DFT results

AlSeO4F (P-1), neutral O interstitial, 28-atom cell, from the pure elements
functional: WC
remark: doubtful: it includes the strain energy of another functional's geometry
defect formation energy: 2.16 eV

TiNiAl2 (P4/mmm), (110) surface, 8.0 Å film
functional: DFT (LDA)
remark: doubtful: it includes the strain energy of another functional's geometry
surface energy: 1.99 J/m2

CuPdHf2 (P4/mmm), (110) face, 9.2-Å-thick slab
functional: SCAN+rVV10
remark: doubtful: it includes the strain energy of another functional's geometry
surface energy: 1.99 J/m2

In3Ho (Pm-3m)
functional: PBEsol+SOC
density of states within about 0.2 eV of the Fermi level: 1.173 states/eV per atom
largest spin moment on one atom: 3.389 μB
largest orbital moment on one atom, in size: 3.784 μB
experiment: ordered moment = 9 μB (for Ho, ground-state magnetic structure)

wurtzite zinc sulfide, Ru_Zn, 1/18 substitution
functional: DFT-HSE06
remark: doubtful: a missing or small moment may come from starting with too little spin, or none
calculated widest gap near the Fermi level: 1.355 eV
calculated gap between filled and empty levels: 0.000 eV
net spin moment of the cell: 2 μB
largest spin moment on one atom: 1.483 μB
experiment: undoped ZnS (P63mc): band gap = 3.87 eV

Ag2Co3 (P3m1)
functional: DFT-HSE06
remark: doubtful: the run may have ended in a false, metastable or unconverged electronic or spin state
density of states within about 0.4 eV of the Fermi level: 0.345 states/eV per atom
spin polarisation near the Fermi level: -37.82 %

RhYH6 (R-3m), Ba_Y, 1/4 substitution
functional: DFT-r2SCAN
substitution energy: 2.40 eV

MnCaSb2 (P4/nmm)
functional: PBEsol+DMFT
remark: not the ground state
calculated band gap: 0.00 eV